SnTe (space group F-43m, no. 216), NSP calculation | HSEsol | calculated minimum direct band gap: 1.05 eV | mass density: 4.58 g/cc [measured: SnTe (Fm-3m): band gap = 0.18 eV, density = 6.5 g/cm³]
BeZnGe2As4 (space group I-42m) | HSE06 | calculated minimum direct band gap: 0.73 eV | calculated band-gap energy (incl. SOC): 0.35 eV
Ba2SrTeO6 (space group R-3, no. 148) | HSE06 | calculated minimum direct band gap: 5.41 eV | calculated band-gap energy (incl. SOC): 5.29 eV
NaInO2 (space group R-3m) | HSE06 | calculated minimum direct band gap: 3.68 eV | calculated band-gap energy (incl. SOC): 3.60 eV | mass density: 5.69 g/cc | E_compound − E_competing phases: -153 meV atom⁻¹ [measured: band gap = 3.9 eV (rhombohedral delafossite, powder, diffuse reflectance spectroscopy), band gap = 3.9 eV (powder)]
Ga3AlN4 (space group Pmn2_1, no. 31) | HSE06 | calculated minimum direct band gap: 3.82 eV [measured: Ga3AlN4 (alloy, P63mc): band gap = 3.95 eV (film, 106 nm, 300 K, spectroscopic ellipsometry)]
Ca2RuO4 (space group Pbca) | HSE06 | calculated minimum direct band gap: 1.29 eV
CuAu-ordered InGaP2 (space group P-4m2) | HSE06 | calculated minimum direct band gap: 1.82 eV [measured: Ga0.5In0.5P (alloy, F-43m): band gap = 1.85 eV (direct)]
Rb3Sb2Cl9 (space group Pnma, no. 62) | HSE06 | calculated minimum direct band gap: 3.05 eV
InAsTe (space group Pnma, no. 62) | HSE06 | calculated minimum direct band gap: 0.83 eV | calculated band-gap energy (incl. SOC): 0.75 eV
Bi2GeTe4 (space group R-3m, no. 166) | optB88-vdW | calculated minimum direct band gap: 0.58 eV [measured: band gap = 0.18 eV]
CdSiN2 (space group Pna2_1, no. 33) | HSE06 | calculated minimum direct band gap: 3.40 eV | calculated band-gap energy (incl. SOC): 2.86 eV
popovite (Cu5O2(AsO4)2) | r2SCAN+U | calculated minimum direct band gap: 1.77 eV | calculated band-gap energy (incl. SOC): 1.64 eV
Sr3Al2O6 (space group R3, no. 146) | HSE06 | calculated minimum direct band gap: 5.15 eV | calculated band-gap energy (incl. SOC): 5.06 eV [measured: Sr3Al2O6 (Pa-3): band gap = 6.3 eV]
Sr2Sc2O5 (space group Pbam, no. 55) | HSE06 | calculated minimum direct band gap: 4.36 eV | calculated band-gap energy (incl. SOC): 4.34 eV
Hg3SeS2 (space group Cc, no. 9) | HSE06 | calculated minimum direct band gap: 0.14 eV | calculated band-gap energy (incl. SOC): 0.10 eV
In2(N2H6)F8·2H2O (space group P-1, no. 2) | HSE06 | calculated minimum direct band gap: 7.25 eV
ZnGeO3 (space group C2/c, no. 15) | HSE06 | calculated minimum direct band gap: 4.03 eV
HgWO4 (space group C2/c, no. 15) | HSE06 | calculated minimum direct band gap: 4.22 eV | mass density: 8.86 g/cc | E_compound − E_competing phases: 9 meV atom⁻¹ [measured: density = 9.212 g/cm³ (monoclinic)]
SmIO5 (space group C2/c, no. 15) | HSE06 (remark: 4f levels left out) | calculated minimum direct band gap: 3.41 eV | calculated band-gap energy (incl. SOC): 3.21 eV
CaHo2ZrN4 (space group Fmm2, no. 42) | HSE06 (remark: 4f levels left out) | calculated minimum direct band gap: 1.79 eV | calculated band-gap energy (incl. SOC): 1.76 eV
Sr2Sn (space group Pnma, no. 62) | HSE06 | calculated minimum direct band gap: 0.53 eV
Na4Ge2Te5 (space group P-1, no. 2) | HSE06 | calculated minimum direct band gap: 1.77 eV | calculated band-gap energy (incl. SOC): 1.63 eV
lautite (CuAsS) | HSE06 | calculated minimum direct band gap: 0.95 eV | calculated band-gap energy (incl. SOC): 0.56 eV
LuGaN2 (space group Pna2_1, no. 33) | HSE06 | calculated minimum direct band gap: 3.62 eV | calculated band-gap energy (incl. SOC): 3.61 eV | mass density: 8.20 g/cc | E_compound − E_competing phases: 180 meV atom⁻¹
Cs3Hg2MnCl9 (space group R-3m) | HSE06 | calculated minimum direct band gap: 2.27 eV | calculated band-gap energy (incl. SOC): 2.20 eV
SrCo2F6 (space group P-31m, no. 162) | HSE06 | calculated minimum direct band gap: 5.07 eV | calculated band-gap energy (incl. SOC): 5.05 eV
SrLa2SnO6 (space group R-3, no. 148) | HSE06 | calculated minimum direct band gap: 5.89 eV | mass density: 6.16 g/cc | E_compound − E_competing phases: 72 meV atom⁻¹
KNaSmTaO5 (space group P4/nmm) | HSE06 (remark: 4f levels left out) | calculated minimum direct band gap: 5.08 eV
AgCuInAlTe4 (space group I-4, no. 82) | HSE06+D3 | calculated minimum direct band gap: 1.56 eV | calculated band-gap energy (incl. SOC): 1.34 eV | mass density: 5.88 g/cc | E_compound − E_competing phases: 2 meV atom⁻¹
AgZnInSe3 (space group C222_1, no. 20) | HSE06 | calculated minimum direct band gap: 1.21 eV | calculated band-gap energy (incl. SOC): 1.13 eV
LiU3O8 (space group Amm2, no. 38) | HSE06 | calculated minimum direct band gap: 3.48 eV | mass density: 8.34 g/cc | E_compound − E_competing phases: 14 meV atom⁻¹
LiGeTe2 (space group P-1) | HSE06 | calculated minimum direct band gap: 1.22 eV | calculated band-gap energy (incl. SOC): 0.93 eV